DFT results

Within HSE, monoclinic AuBiTe (C2/c, No. 15) is found to have a calculated energy band gap of 0.47 eV.
Within HSE, tetragonal ZrPd6Bi (P4/mmm, No. 123) is found to have an atomic volume of 16.5 Å³/atom.
tetragonal Ga2PtNiN (P4/mmm, No. 123) (P = 10 GPa) was studied in r²SCAN, where its bulk modulus B equals 216 GPa.
Within SevenNet-l3i5 (machine-learned potential), trigonal Sc6O (P-31m, No. 162) (-1.2% isotropic strain within the (0001) plane) is found to have an atomic volume of 20.1 Å³/atom.
Within MS-PBEl, Pt (Fm-3m) is found to have an atomic volume of 14.9 Å³/atom. Experimentally, it has a volume of 15.09 Å³/atom (diffraction).
Ba2SrHgO4 (P2/m) was studied in LDA (remark: doubtful), where its hole conductivity effective mass (directional harmonic mean) equals 0.907 m₀.
hexagonal MnAl6Ge2 (P-62m, No. 189) was studied in LDA, where its density of states N(E) averaged over approximately EF ± 0.2 eV equals 0.385 states/eV per atom.
Within PET-OMat-S (machine-learned potential), orthorhombic B4Al3Sb4As3 (Imm2, No. 44) is found to have a formation energy from the elements of 0.23 eV per atom.
Within LDA, cubic Ba2HfFeO6 (Fm-3m, No. 225) is found to have a density of states N(E) averaged over approximately EF ± 0.2 eV of 0.387 states/eV per atom, a spin polarization around the Fermi energy of -99.55 % and a maximum local spin moment of 1.627 μB.
Within SevenNet-0 (machine-learned potential), rhombohedral BaRuNi3O8 (R-3m, No. 166) is found to have an atomic volume of 14.4 Å³/atom.
Within PET-OMat-S (machine-learned potential), MnCoSn (Cmcm) is found to have a formation energy from the elements of 0.00 eV per atom.
Within HSE, tetragonal CaAg2Si2 (I4/mmm, No. 139) (+2.4% isotropic strain within the (100) plane) is found to have a density of states N(E) averaged over approximately EF ± 0.2 eV of 0.256 states/eV per atom, a strain energy of 10.76 meV/atom and an average in-plane stress (σxx + σyy)/2 (tensile > 0) of 3.500 GPa.